According to r²SCAN0, triclinic C16H10ZnN4O2 (P-1) has a calculated Eg (direct) of 4.341 eV.

According to GW (G0W0@r²SCAN), monoclinic CuNbO3 (P21/c) ((001)-plane biaxial strain: +1%) has a calculated Eg (direct) of 1.356 eV and a median of the optical transition energies of 4.465 eV. Experimentally, unstrained CuNbO3 (C2/m) has a smallest direct gap of 2.09 eV (powder, diffuse reflectance).

According to HSE06 hybrid DFT, monoclinic ordered ScTa0.5Nb0.5N2O (Pm) has a calculated Eg (direct) of 3.570 eV and a hole eff. mass (directional harmonic avg.) of 1.057 m₀.

At the WC level, CaPbTe2 (P4/mmm) shows a calculated Eg (direct) of 0.908 eV.

According to r2SCAN meta-GGA, MgScAlHfO6 (R3) has a calculated Eg (direct) of 5.239 eV.

According to HSE12s, orthorhombic C6H2Br2N2O (P212121) (at a pressure of 2 GPa) has a calculated Eg (direct) of 2.599 eV and a hole eff. mass (directional harmonic avg.) of 4.483 m₀.

At the PBEsol+D3(BJ) level, rhombohedral Bi3InS2Te4 (R3m) shows a calculated Eg (direct) of 0.340 eV.

According to r2SCAN meta-GGA, orthorhombic BaGa2Te4 (Cccm) (using the SrGa2Te4 cell parameters) has a calculated Eg (direct) of 0.873 eV.

According to PBEsol+D3(BJ), tetragonal calcium squarate (CaC4O4) (I41/amd) (uniaxial [100] strain of -1.6%) has a calculated Eg (direct) of 3.937 eV.

At the optB88-vdW level, beta-zinc pyrovanadate shows a calculated Eg (direct) of 2.746 eV.

At the HSE06 hybrid DFT level, MgCd5S3Te3 (P3m1) shows a calculated Eg (direct) of 0.971 eV.

At the r²SCAN0 level, tetragonal Li5PSe (P4/mmm) (using the Li5PS cell parameters) shows a calculated Eg (direct) of 3.759 eV.

According to evGW0@r²SCAN, monoclinic SnS2O8 (C2/m) has a calculated Eg (direct) of 6.508 eV.

According to B3LYP, Cd3Zn3SSe5 (Cm) has a calculated Eg (direct) of 2.145 eV.

According to HSE06 hybrid DFT, 2H-ScCuO2 has a calculated Eg (direct) of 3.764 eV. In the lab, ScCuO2 (3-layer polytype, R-3m) shows an optical gap of 3.88 eV (powder, UV-vis absorption spectra).

According to HSE06 hybrid DFT, trigonal Rb2KNb3O9 (P3m1) (at a pressure of 3 GPa) has a calculated Eg (direct) of 4.124 eV and a median of the optical transition energies of 9.428 eV.

According to rev-vdW-DF2, monoclinic ordered W0.5Mo0.5Se0.75Te1.25 (Cm) (at a pressure of 8 GPa) has a calculated Eg (direct) of 0.886 eV.

At the revPBE0 level, In7P4As3 (R3m) (R3m order with 43% unlike pairs) shows a calculated Eg (direct) of 1.534 eV.

According to r²SCAN0, triclinic C10H14O4Pt (P-1) has a calculated Eg (direct) of 4.589 eV.

At the r2SCAN meta-GGA level, orthorhombic ordered In0.4Ga0.6P (Imm2) ((100) biaxial strain, ε∥ = +1.6%, ε⊥ = 0) shows a calculated Eg (direct) of 1.245 eV. When In0.4Ga0.6P (alloy, F-43m) is measured, the band gap is 1.85 eV (approximate, 30-35 nm film made by In ion implantation into GaP(111) and annealing).

At the LC-ωPBE level, triclinic C18H12Cl4 (P-1) shows a calculated Eg (direct) of 6.549 eV.

At the HSE06 hybrid DFT level, monoclinic SbIn3S6 (P21/m) shows a calculated Eg (direct) of 2.345 eV.

According to B3PW91, orthorhombic ordered Sn0.25Ge0.75Te (Pmmm) has a calculated Eg (direct) of 0.481 eV.

According to DFT-LDA, monoclinic Hf2PtSe3Te3 (Cm) has a calculated Eg (direct) of 0.303 eV.

According to HSE06 hybrid DFT, orthorhombic ordered Cd0.5Mg0.5Se (Cmc21) has a calculated Eg (direct) of 1.462 eV.

At the WC level, rhombohedral In6GaAs7 (R3) (using the In6GaP7 cell parameters) shows a calculated Eg (direct) of 0.293 eV.

At the HSE06 hybrid DFT level, triclinic ordered LaAl0.75In0.25O3 (P-1) shows a calculated Eg (direct) of 5.887 eV.

At the evGW@r²SCAN level, N (P42/mnm) shows a calculated Eg (direct) of 15.00 eV. In the lab, N2 (Pa-3) shows an optical gap of 8.5 eV (film, 6 K, VUV absorption).

According to rev-vdW-DF2, rhombohedral GeI3 (R-3) ((10-10)-plane biaxial strain: +1.5%) has a calculated Eg (direct) of 1.615 eV.

At the evGW0@r²SCAN level, triclinic Li2Ba7Pb2P12O40 (P-1) shows a calculated Eg (direct) of 7.209 eV.

At the GW (G0W0@PBE) level, rhombohedral Ba2BiTaO6 shows a calculated Eg (direct) of 3.453 eV. As measured, Ba2BiTaO6 (R-3) has a band gap of 3.2 eV (film, 40 nm, optical absorption).

At the RS-DDH level, monoclinic Li3BiO4 (P2/c) shows a calculated Eg (direct) of 4.032 eV.